Computed values

Within Stillinger-Weber (force field), wurtzite cadmium(II) selenide (at 8 GPa) is found to have a volume of 24 Å³ per atom. When CdSe (P63mc) at ambient pressure is measured, the volume is 28.05 Å³/atom (diffraction).

BaLaNO in R3m (+1.5% biaxial strain in the (10-10) plane) was studied in MACE-MPA-0 (machine-learned potential), where its volume equals 20 Å³ per atom.

CdHg4S5 in I-4 was studied in r2SCAN meta-GGA, where its volume equals 26 Å³ per atom.

CuAlSSe in I212121 was studied in r2SCAN meta-GGA, where its volume equals 20 Å³ per atom.

Within r2SCAN meta-GGA, SrCdC2N4 in R-3m (2 + 2 superlattice) is found to have a volume of 15 Å³ per atom.

Within DFT (PBEsol), InGaPSb in R3m is found to have a volume of 27 Å³ per atom.

Lu3As2S in P-3m1 was studied in revTPSS (remark: doubtful: the cell may not be fully relaxed), where its volume equals 19 Å³ per atom.

titanium(II) oxide in P-6m2 was studied in DFT-LDA, where its volume equals 9 Å³ per atom. As measured, TiO (Fm-3m) has a volume of 9.11 Å³/atom (diffraction).

Within HSE06 hybrid DFT, YNb3Al8 in R3m is found to have a volume of 17 Å³ per atom.

RbKPdBrCl3 in Pm was studied in vdW-DF2, where its volume equals 33 Å³ per atom.

Within HSE06 hybrid DFT, Mg3Hg3Se5Te in P3m1 is found to have a volume of 29 Å³ per atom.

Within Tersoff (force field), GeSi3 in P-4m2 (+1.5% biaxial strain in the (001) plane) is found to have a volume of 21 Å³ per atom.

Within HSE06 hybrid DFT, chalcopyrite AgAlSe2 in I-42d (+2% uniaxial strain along [001]) is found to have a volume of 25 Å³ per atom. In experiments on unstrained AgAlSe2 (I-42d), the volume is 23.83 Å³/atom (diffraction).

InGaAl3As5 in Imm2 was studied in r2SCAN+SOC, where its volume equals 24 Å³ per atom.

Al3BP3Sb in P3m1 was studied in r2SCAN meta-GGA, where its volume equals 20 Å³ per atom.

Ta2Al3Sn in Fmmm was studied in PET-MAD-S 1.6 (machine-learned potential), where its volume equals 21 Å³ per atom.